Computed values

Crystal & Symmetry & System & Functional & Remark & Result & experimental value \\
\hline
RbZn2AlS4 & I-42m & - & DFT-HSE06 & - & theoretical lowest direct bandgap 2.533 eV & - \\
SrHfN₂ & P4/nmm & - & evGW0@r2SCAN & - & theoretical energy gap 2.8 eV & - \\
Nb5Hf & C2/m & -1.5% uniaxial strain along [100], other dimensions held & PET-OMat-S (machine-learned potential) & without LO-TO splitting & highest-frequency Γ mode without LO–TO splitting 192 cm⁻¹ & - \\
Mg₃RhGa₂ & Immm & [100] axis strained uniaxially by -1% & DFT-r2SCAN & - & lattice constant a 3.235 angstrom; lattice parameter b 4.380 angstrom; unit-cell edge length c 15.11 angstrom; mass per unit volume 4.891 g/cm³; mean nearest-neighbor separation 2.646 angstrom; shortest Rh–neighbor distance in the first coordination shell 2.523 angstrom & - \\
θ-Al2O3 & C2/m & +2.4% uniaxial strain along [100] & DFT-PBEsol & without LO-TO splitting & highest-frequency Γ mode without LO–TO splitting 821 cm⁻¹ & unstrained Al2O3 (corundum, R-3c): highest zone-centre phonon 751 cm⁻¹ (ceramic, Raman backscattering) \\
LaPd₂Ga & R3̄m & - & DFT-HSE06 & - & single-crystal elastic constant C13 60.99 GPa; single-crystal elastic constant C33 113.2 GPa; single-crystal elastic constant C44 23.57 GPa; VRH Poisson's ratio 0.346; speed of sound (longitudinal, polycrystalline) 3.908 km s⁻¹; polycrystalline transverse sound velocity 1.896 km s⁻¹ & - \\
Ca₂CuO₃ (dicalcium cuprate) & Immm & [100] axis strained uniaxially by -2% & DFT-PBEsol & - & near-Fermi-level density of states (DOS, window half-width ≈ 0.2 eV) 0.116 states/eV per atom; E(ε) − E(0) 2.739 meV/atom; uniaxial tensile stress (negative in compression) -3.658 GPa & - \\
NbCoNiAl & F4̄3m & pressurized to 3 GPa & SevenNet-l3i5 (machine-learned potential) & without LO-TO splitting & highest-frequency Γ mode without LO–TO splitting 244 cm⁻¹ & - \\
BaEu4Li & P4/mmm & - & DFT-r2SCAN & - & cell volume per atom 43 A^3/atom & - \\
Cd₂HgZnS₄ & P4̄m2 & - & DFT-PBEsol & - & mass per unit volume 5.472 g/cm³; mean nearest-neighbor separation 2.458 angstrom; lattice constant a 4.032 angstrom; unit-cell edge length c 11.55 angstrom; avg. NN distance at the S site (4 neighbors) 2.482 angstrom & - \\
MgZrAuPd & F4̄3m & - & DFT-r2SCAN & - & formation energy per atom -0.7 eV per atom & - \\
Na2MnSnI6 & R3 & - & DFT (LDA) & - & net magnetic moment μ 0.5 μB/atom & - \\
CrB-type YCo & - & - & PBEsol+DMFT & - & max. long-lived d moment (PM state) 0.264 Bohr magnetons; max. d-shell μ_inst 1.461 Bohr magnetons; quasiparticle mass enhancement 1/Z 1.414 & - \\
ordered Cs₀.₅Rb₀.₅F & P4/mmm & - & DFT-PBEsol & - & shear modulus (VRH average) 11.87 GPa; Hill-averaged Young's modulus 31.78 GPa; single-crystal elastic constant C11 87.05 GPa; single-crystal elastic constant C12 5.83 GPa; single-crystal elastic constant C13 6.82 GPa & - \\
FeCo₂PtB₂ & Fmm2 & - & DFT-r2SCAN & - & cell volume per atom 10 A^3/atom & - \\
Hg₂Zn₂SeTe₃ & P4̄m2 & - & DFT-HSE06 & - & theoretical energy gap 0.6 eV & - \\